DFT results

ziesite (Cu2V2O7) | r2SCAN | thermal expansion at 300 K (a): 2.3 ppm/K | thermal expansion at 300 K (b): 11.8 ppm/K | thermal expansion at 300 K (c): -6.1 ppm/K; vs expt.: linear thermal expansion coefficient = -3.7 10⁻⁶/K (295 to 723 K, high-temperature X-ray diffraction), linear thermal expansion coefficient = -9.51 10⁻⁶/K (along c, 295 to 673 K, high-temperature X-ray diffraction)